DFT results

r2SCAN+rVV10 gives LuPo (Fm-3m, #225) a volume of 29.4 Å³ per atom. Experiment gives it a volume of 29.20 Å³/atom (diffraction). r2SCAN+rVV10 gives YB3O6 (C2/c) a net magnetic moment of 0.00 μB per atom.